Calculated properties

Within rVV10, cubic nitrogen dioxide in Im$\bar{3}$, #204 (remark: without LO-TO splitting) is found to have a highest zone-center phonon of 1683 cm-1. Experiment gives it a highest zone-centre phonon of 1724 cm⁻¹ (Raman).
Cd1 In2 N4 Si1 in I$\bar{4}$2m, #121 (at 10 GPa) was studied in HSE06 hybrid DFT (remark: without LO-TO splitting), where its highest zone-center phonon equals 852 cm-1.
Ga2 In2 N1 Sb3 in Cm, #8 (at 3 GPa) was studied in r2SCAN meta-GGA (remark: without LO-TO splitting), where its highest zone-center phonon equals 575 cm-1.
TaNi in Cmcm was studied in HSE06 hybrid DFT (remark: without LO-TO splitting), where its highest zone-center phonon equals 291 cm-1.
Within DFT (PBEsol), hexagonal barium nickel oxide BaNiO3 in P63mc, #186 (uniaxial strain ε = +1.5% along [11-20]) (remark: without LO-TO splitting) is found to have a highest zone-center phonon of 639 cm-1.
Na$_2$PbCl$_6$ (sodium hexachloroplumbate) in P$\bar{3}$m1, #164 was studied in DFT (PBEsol) (remark: without LO-TO splitting), where its highest zone-center phonon equals 272 cm-1.
Within DFT (PBEsol), SiO2 in C2221 (+4.5% uniaxial strain along [001]) (remark: without LO-TO splitting) is found to have a highest zone-center phonon of 1216 cm-1. When unstrained SiO2 (rutile (stishovite), P42/mnm) is measured, the highest zone-centre phonon is 967 cm⁻¹ (Raman scattering).
Within HSE06 hybrid DFT, breithauptite (NiSb) in P63/mmc (remark: without LO-TO splitting) is found to have a highest zone-center phonon of 265 cm-1.
Within rVV10, Hf1 S8 Ti2 Zr1 in P3m1, #156 (-2% uniaxial strain along [11-20]) (remark: without LO-TO splitting) is found to have a highest zone-center phonon of 360 cm-1.
Within r2SCAN meta-GGA, F6 Mg1 Zn2 in P$\bar{3}$1m, #162 (at 4 GPa) (remark: without LO-TO splitting) is found to have a highest zone-center phonon of 507 cm-1.
Ag2ZnSiS4 in Pmn21 was studied in PBEsol+D3 (remark: without LO-TO splitting), where its highest zone-center phonon equals 551 cm-1.
Within DFT (PBEsol), 2H delafossite copper aluminum oxide (-0.8% biaxial strain in the (10-10) plane) (remark: without LO-TO splitting) is found to have a highest zone-center phonon of 849 cm-1. In experiments on unstrained CuAlO2 (delafossite, R-3m), the highest zone-centre phonon is 767 cm⁻¹ (powder, Raman spectroscopy).
Within MACE-MPA-0 (machine-learned potential), Co1 Ga1 Pt1 Zn1 in F$\bar{4}$3m, #216 (remark: not the ground state; without LO-TO splitting) is found to have a highest zone-center phonon of 188 cm-1.
Within HSE06+D3, BiSeBr (bismuth selenobromide) in P6$_3$mc, #186 (+2.25% biaxial strain in the (0001) plane, other dimensions held) (remark: without LO-TO splitting) is found to have a highest zone-center phonon of 182 cm-1. Measurements on BiSeBr (Pnma) find a highest zone-centre phonon of 180 cm⁻¹ (film, Raman).
Ni2 Ru1 W1 in P4/mmm, #123 was studied in DFT (PBEsol) (remark: without LO-TO splitting), where its highest zone-center phonon equals 258 cm-1.
Li1 Na1 Se4 Si1 Zn1 in Pc, #7 was studied in PET-OMat-S (machine-learned potential) (remark: without LO-TO splitting), where its highest zone-center phonon equals 415 cm-1.